First-principles data

IrPtNiAl3 (P4mm); HSE06; theoretical band gap 0.0 eV
Al6Pb5 (R-3c); PBEsol; E_f 0.3 eV atom⁻¹
Ru2PtNi (Cmmm), biaxially strained by +0.8% in the (100) plane; r2SCAN; resistivity ρ at 300 K 15 μΩ-cm
Ge4SnC3 (P3m1); PBEsol; average DOS within approximately ±0.2 eV of the Fermi level 0.239 states/eV per atom
TaCuGeSi (P4/nmm); LDA; atomic volume 14 A^3/atom
EuAg4Sb2 (R-3m); PBEsol; mass density 9.133 g/cm3; mean distance to the closest neighbouring atom 2.848 angstrom; lattice constant a 4.651 angstrom; unit-cell parameter c 24.08 angstrom; average distance from the Eu site to its 14 nearest neighbors 3.430 angstrom [observed: a = 4.724 Å (single crystal, single-crystal X-ray diffraction)]
NiAs-type PtSn (P63/mmc), +0.8% biaxial strain in the (11-20) plane; WC; average DOS within approximately ±0.2 eV of the Fermi level 0.385 states/eV per atom; mean Fermi velocity ⟨vF⟩ 9.400 10⁵ m/s; elastic strain energy 1.168 meV per atom; mean in-plane stress σ∥ (positive = tensile) 1.206 GPa
BS (Fmm2); r2SCAN+D3(BJ); lowest zone-center optical phonon frequency (negative if imaginary) 199.6 cm-1
W2Mo2Ge3Si5 (P4mm); r2SCAN; phonon-induced electrical resistivity parallel to the basal plane at room temperature 19.58 μΩ-cm; phonon resistivity ρph parallel to c at room temperature 13.04 μΩ-cm; electron-phonon mass enhancement parameter λ 0.090; conduction-electron mean free path at room temperature 36.08 nm
Ta2MoCo (P4/mmm); HSE06 (remark: without LO-TO splitting); highest Γ-point phonon frequency 274 cm-1
RuAsSe (P21/c); vdW-DF3-opt1 (remark: doubtful: it includes the strain energy of another functional's geometry); E_f -0.4 eV atom⁻¹
Pt2Ni2CuRu3 (Fmmm), biaxially strained by +1% in the (001) plane; r2SCAN; atomic volume 13 A^3/atom
beta-PbO2 (P42/mnm); HSE06; theoretical band gap 0.3 eV [observed: optical gap 1.7 eV (β)]
Li2SiS3 (Cmc21); SOGGA11; ε∞ (isotropic average) 4.209; zero-frequency electronic refractive index (directional average) 2.052
Ge3N4 (I-43d); r2SCAN; mass density 5.772 g/cm3; mean distance to the closest neighbouring atom 1.845 angstrom; lattice constant a 6.806 angstrom; mean interatomic distance between germanium and its 8 nearest neighbouring atoms 2.514 angstrom [observed: Ge3N4 (phase not stated): density 5.25 g/cm³ (300 K)]
WRe3S6Te2 (P3m1); HSE06 (remark: doubtful: it includes the strain energy of another functional's geometry); E_f -0.2 eV atom⁻¹
AlVPd2 (P4/mmm); PET-OMAD-S (machine-learned potential); elastic stiffness c44 118.4 GPa; isotropic Poisson ratio (VRH) 0.311; longitudinal sound velocity vl (polycrystalline) 5.777 km s⁻¹; speed of sound (shear waves, polycrystal) 3.025 km s⁻¹; elastic-constant Debye temperature TD 419.6 K
AlCoRhNi (Pmmm); PBEsol; average DOS within approximately ±0.4 eV of the Fermi level 1.289 states/eV per atom; spin polarisation of the electronic states near the Fermi level -40.01 %; max. Γ phonon freq. (computed cell) 359.9 cm-1; largest local magnetic moment (spin contribution) 1.423 μ_B
Hf3Ru2Cu (P4/mmm); PET-OMat-S (machine-learned potential); lowest zone-center optical phonon frequency (negative if imaginary) 66.74 cm-1
Hg3SSe2 (I-4m2); PET-OMat-S (machine-learned potential); E_f -0.2 eV atom⁻¹
Sr7CaAs4 (R3m); WC; atomic volume 40 A^3/atom
Li2Be2PAs (P4mm); r2SCAN; hole eff. mass (directional harmonic avg.) 0.331 m_0
AgGa3As2Se2 (P-4m2), biaxially strained by +1.2% in the (110) plane; PBEsol; lowest zone-center optical phonon frequency (negative if imaginary) 33.92 cm-1
HgMn3SeTe3 (P3m1); PBEsol (remark: not the ground state); net spin moment 1.8 Bohr magnetons per atom